DFT results

* wurtzite BeO (P63mc), on the r2SCAN structure: HSE06 with spin-orbit coupling theoretical bandgap energy 9.57 eV [experiment: band gap 10.5 eV (wurtzite, approximate value)]
* chalcopyrite AgAlS2, structure from r2SCAN relaxation: DD-r2SCANH with spin-orbit coupling theoretical bandgap energy 3.76 eV [experiment: band gap 3.13 eV (chalcopyrite)]
* IrSe2 (Pnma), on the r2SCAN structure: DD-RSH-CAM (remark: without spin–orbit coupling, which may invert its bands) theoretical bandgap energy 0.52 eV [experiment: optical gap 1.0 eV (298 K, approximate)]
* LiCu3TiS4 (P-43m, cubic): r2SCANh theoretical bandgap energy 2.41 eV [experiment: band gap 2.23 eV (powder, diffuse reflectance)]
* RbClO3 (R3m, rhombohedral): r2SCAN0 theoretical bandgap energy 8.16 eV
* xenotime YPO4 (I41/amd), on the r2SCAN structure: G0W0@r2SCAN theoretical bandgap energy 9.23 eV [experiment: band gap 8.1 eV]
* monoclinic NaSbS2 (C2/c, monoclinic), structure from r2SCAN relaxation: HSE06 theoretical bandgap energy 1.57 eV [experiment: band gap 1.73 eV (monoclinic, powder, 300 K, UV-Vis diffuse reflectance)]
* Cs2W3O9(TeO3) (P63, hexagonal): r2SCANh theoretical bandgap energy 3.96 eV
* Ba2BiInSe5 (Cmc21, orthorhombic), after r2SCAN+rVV10 structural relaxation: mTASK theoretical bandgap energy 2.27 eV [experiment: optical gap 1.4 eV (powder, 298 K, diffuse reflectance)]
* BaSrTi2O6 (Fm-3m, cubic): optB86b-vdW theoretical bandgap energy 1.83 eV [experiment: Ba0.5Sr0.5TiO3 (alloy, Pm-3m): optical gap 3.05 eV (film, spin-coated at 5500 rpm on Si, annealed at 850 C, Tauc plot from reflectance)]
* BaV6O11 (P63/mmc, hexagonal): optB88-vdW theoretical bandgap energy 0.00 eV
* defect stannite HgIn2Te4: rev-vdW-DF2 theoretical bandgap energy 0.30 eV [experiment: band gap 0.9 eV (defect stannite, single crystal, 300 K, direct, E perpendicular to c, electroreflectance)]
* cubic NaClO3: PBE theoretical bandgap energy 5.59 eV
* Y2Mo4O15 (P21/c), on the r2SCAN structure: G0W0@HSE06 theoretical bandgap energy 6.13 eV [experiment: band gap 3.5 eV (monoclinic, powder, UV-vis diffuse reflectance)]
* rock-salt EuO: r2SCANh theoretical bandgap energy 0.00 eV [experiment: band gap 1.12 eV (between 4f and 5d states)]
* NaSc(SeO3)2 (Pnma, orthorhombic), structure from r2SCAN relaxation: an optimally tuned hybrid with spin-orbit coupling theoretical bandgap energy 6.52 eV [experiment: optical gap 5.5 eV (298 K, UV-vis diffuse reflectance)]
* Ga4SnS7 (Pc), on the r2SCAN structure: QSGW with the vertex theoretical bandgap energy 3.96 eV [experiment: band gap 3.1 eV (monoclinic)]
* pyrochlore La2Hf2O7 (Fd-3m): r2SCAN+D3 theoretical bandgap energy 4.78 eV [experiment: La2Hf2O7 (Fd-3m): band gap 5.6 eV (film, photoconductivity)]
* MoF5 (C2/m): revPBE (remark: it relaxed far from the starting structure) theoretical bandgap energy 0.44 eV
* cubic SrTiO3 (Pm-3m): HSE06 theoretical bandgap energy 3.36 eV [experiment: band gap 3.2 eV (298 K)]
* SrB4O7 (Pmn21, orthorhombic): PBE0 theoretical bandgap energy 9.96 eV [experiment: optical gap 10.33 eV (orthorhombic Pmn21, optical absorption edge)]
* GdAs (Fm-3m, cubic): B3LYP theoretical bandgap energy 0.20 eV
* Tl3TaS4 (I-43m, cubic), after r2SCAN+rVV10 structural relaxation: DD-r2SCANH with spin-orbit coupling theoretical bandgap energy 3.07 eV [experiment: optical gap 2.6 eV (optical transmittance edge)]
* cadmoselite (CdSe), after r2SCAN+rVV10 structural relaxation: PBEsol-1/2 theoretical bandgap energy 2.01 eV [experiment: band gap 1.7 eV (hexagonal)]